Simulation summary

## tetragonal Au1 Si3 Sr1 (I4mm, no. 107)
GGA-PBEsol results
lattice parameter a: 4.380 angstrom
c-axis length: 9.898 angstrom
D_calc: 6.451 g/cm^3
mean nearest-neighbour distance: 2.648 angstrom
min. Si–1NN distance: 2.488 angstrom
distance from silicon to the furthest atom in its first coordination sphere: 2.517 angstrom
expt.: a = 4.409, c = 9.947 Å

## monoclinic Al1 Cs2 Ga1 S4 (C2, no. 5), +1.2% biaxial strain in the (001) plane
r2SCAN meta-GGA results
electron effective mass: 0.39 m_0

## orthorhombic ordered SnS0.5Se0.5 (Pmn2_1, no. 31), +1% biaxial strain in the (010) plane
rev-vdW-DF2 results
strain energy: 1.098 meV atom⁻¹
⟨σ_∥⟩ (tension positive): 0.795 GPa

## cubic Al1 Cl6 Cs2 In1 (Fm-3m, no. 225)
DFT-LDA results
Voigt–Reuss–Hill shear modulus: 11.29 GPa
Hill-averaged Young's modulus: 30.02 GPa
stiffness matrix element C11: 60.84 GPa
stiffness matrix element C12: 13.68 GPa
stiffness matrix element C44: 6.55 GPa

## ZrHfO4 (P-4m2), at 12 GPa
r2SCAN meta-GGA results
hole effective mass m_h* harmonically averaged over directions: 1.091 m_0

## cubic Fe4 Y3 Zn4 (I-43m, no. 217)
GGA-PBE results
heat of formation: -0.09 eV per atom

## trigonal C1 Hf1 N2 W2 (P3m1, no. 156)
r2SCAN meta-GGA results
atomic volume: 10.8 Å³/atom

## omega-phase Ti, +3% biaxial strain in the (10-10) plane
GGA-PBE results
DOS within ~0.2 eV of E_F: 1.036 states/eV per atom
strain energy: 21.15 meV atom⁻¹
⟨σ_∥⟩ (tension positive): 6.217 GPa

## Pb3CdTe4 (I4/mmm)
GFN1-xTB (tight binding) results
atomic volume: 29.9 Å³/atom

## orthorhombic Hf1 N4 Si1 Zr2 (Pmm2, no. 25)
r2SCAN meta-GGA results
DOS within ~0.2 eV of E_F: 0.210 states/eV per atom

## HfSnO4 (P21/c), +1% uniaxial strain along [001]
GGA-PBEsol results
strain energy: 0.606 meV atom⁻¹
uniaxial normal stress (compression negative): 1.705 GPa

## orthorhombic La1 Na1 O6 Ru2 (Amm2, no. 38)
MACE-MPA-0 (machine-learned potential) results
Voigt–Reuss–Hill shear modulus: 57.02 GPa
Hill-averaged Young's modulus: 150.3 GPa
ν_H: 0.318
longitudinal sound velocity v_l (polycrystalline): 5.804 km s⁻¹
speed of sound (shear waves, polycrystal): 3.000 km s⁻¹
Debye temperature (elastic): 436.1 K

## AgCu2Co (P-6m2)
PET-OMat-S (machine-learned potential) results
Voigt–Reuss–Hill shear modulus: 42.40 GPa
Hill-averaged Young's modulus: 114.9 GPa
stiffness matrix element C11: 204.7 GPa
stiffness matrix element C12: 122.0 GPa
stiffness matrix element C13: 82.87 GPa
stiffness matrix element C33: 210.1 GPa

## MnNi3 (P4/mmm), +1.6% uniaxial strain along [001]
r2SCAN meta-GGA results
remark: doubtful
DOS within ~0.4 eV of E_F: 1.161 states/eV per atom

## rhombohedral C5 V1 Zr4 (R-3m, no. 166), -0.75% biaxial strain in the (0001) plane
GGA-PBEsol results
lattice parameter a: 3.213 angstrom
c-axis length: 39.56 angstrom
D_calc: 6.704 g/cm^3
mean nearest-neighbour distance: 2.263 angstrom
min. V–1NN distance: 2.166 angstrom
distance from vanadium to the furthest atom in its first coordination sphere: 2.166 angstrom

## MnFe2Pd4Ni5 (Pmm2), +2.4% biaxial strain in the (100) plane, other dimensions held
GGA-PBEsol results
remark: doubtful
strain energy: 18.24 meV atom⁻¹

## monoclinic Br10 Cl1 I1 Rb12 (C2/m, no. 12)
GGA-PBEsol results
atomic volume: 34.1 Å³/atom

## cubic Cd1 Ga4 O8 Zn1 (F-43m, no. 216), +2.4% uniaxial strain along [110]
SCAN results
computed bandgap energy: 2.48 eV

## MgZnO2 (P4mm), +1.5% uniaxial strain along [001], other dimensions held
GGA-PBEsol results
computed bandgap energy: 1.69 eV
expt.: Mg0.5Zn0.5O (alloy): band gap 4.5 eV (film)

## hexagonal As1 Cl2 K1 Mo1 (P-6m2, no. 187)
r2SCAN meta-GGA results
net magnetic moment μ: 0.27 μB/atom

## orthorhombic Ba2 Hf2 O5 S1 (Pmmm, no. 47), at 3 GPa
GGA-PBE results
lattice parameter a: 4.147 angstrom
cell length b: 4.728 angstrom
c-axis length: 8.337 angstrom
D_calc: 7.556 g/cm^3
mean nearest-neighbour distance: 2.274 angstrom
min. O–1NN distance: 2.051 angstrom

## WSSe, sheet
HSE06@PBE results
computed E_g (direct): 2.187 eV

## Cd3SeTe2 (Imm2), on the lattice of Hg3SeTe2
DFT-LDA results
bulk modulus: 45 GPa

## WRuO4 (P-421m), +2% biaxial strain in the (001) plane
GGA-PBEsol results
strain energy: 11.65 meV atom⁻¹
⟨σ_∥⟩ (tension positive): 8.686 GPa

## zincblende TaN
optB88-vdW results
atomic volume: 13.5 Å³/atom
expt.: TaN (P6/mmm): volume 11.31 Å³/atom (diffraction)

## trigonal Cd1 Sb2 Sn1 (P3m1, no. 156), +1% uniaxial strain along [0001]
vdW-DF-C09 results
atomic volume: 35.2 Å³/atom

## hexagonal close-packed Ni, spins ferromagnetic
r2SCAN meta-GGA results
net magnetic moment μ: 0.68 μB/atom
expt.: Ni (fcc, Fm-3m): saturation moment per atom 0.61 μB

## orthorhombic Ba1 Ca1 Ga4 O8 (Imm2, no. 44), -1% biaxial strain in the (001) plane
GGA-PBEsol results
strain energy: 1.634 meV atom⁻¹
⟨σ_∥⟩ (tension positive): -1.700 GPa

## hexagonal Sc2 Sn1 V3 (P6_3/mmc, no. 194)
GGA-PBE results
atomic volume: 18.1 Å³/atom

## Bi1 S3 Sb1, isolated sheet
GGA-PBE results
computed bandgap energy: 0.66 eV

## trigonal Ba3 Hf1 O9 Zr2 (P-3m1, no. 164)
GGA-PBE results
lattice parameter a: 5.963 angstrom
c-axis length: 7.303 angstrom
D_calc: 6.771 g/cm^3
mean nearest-neighbour distance: 2.279 angstrom

## PHF2 (P212121), +1% biaxial strain in the (001) plane
r²SCAN+D3(BJ) results
remark: doubtful
electron effective mass: 0.80 m_0